Computed values

* Li(H2SeO3)(HSeO3) (Pc): vdW-DF-cx V/N 11 Å^3/atom [observed: volume = 10.82 Å³/atom (diffraction)]
* rock-salt RbH (Fm-3m): r2SCAN V/N 27 Å^3/atom [observed: volume = 27.35 Å³/atom (298 K, diffraction)]
* A15 V3Sn: vdW-DF-cx V/N 15 Å^3/atom [observed: volume = 15.23 Å³/atom (diffraction)]
* Pb2NbO2(SeO3)2Cl (#4): BLYP V/N 19 Å^3/atom [observed: volume = 16.40 Å³/atom (293 K, diffraction)]
* cobalt disulfide (#205): PBE0 V/N 15 Å^3/atom [observed: volume = 14.16 Å³/atom (295 K, diffraction)]
* Cu2MnAl Heusler alloy (#225): r²SCAN+D4 V/N 13 Å^3/atom [observed: volume = 13.17 Å³/atom (diffraction)]
* Lu5Ge3 (#193): vdW-DF2 V/N 25 Å^3/atom
* Tl2SnS3 (C2/m): r2SCAN V/N 28 Å^3/atom [observed: volume = 27.15 Å³/atom (diffraction)]
* CeIr2 (Fd-3m): BEEF-vdW V/N 19 Å^3/atom
* chalcopyrite AgAlSe2 (I-42d): LDA V/N 23 Å^3/atom [observed: volume = 23.83 Å³/atom (diffraction)]
* tetragonal CsPb2Br5: PBE0 V/N 36 Å^3/atom
* Co2MnGe (#225): MACE-MPA-0 (a learned potential that was trained on PBE), at its own relaxed structure and not DFT's V/N 12 Å^3/atom
* B2 PdAl (#221): r2SCAN V/N 14 Å^3/atom
* calcium iridate (#63): r²SCANh V/N 11 Å^3/atom [observed: volume = 11.29 Å³/atom (2 K, diffraction)]
* AlB2-type yttrium disilicide: MACE-MPA-0 (a learned potential that was trained on PBE), at its own relaxed structure and not DFT's V/N 19 Å^3/atom [observed: volume = 17.71 Å³/atom (diffraction)]
* orthorhombic calcium bromide: PET-MAD (a learned potential that was trained on r²SCAN), at its own relaxed structure and not DFT's V/N 33 Å^3/atom [observed: volume = 32.74 Å³/atom (diffraction)]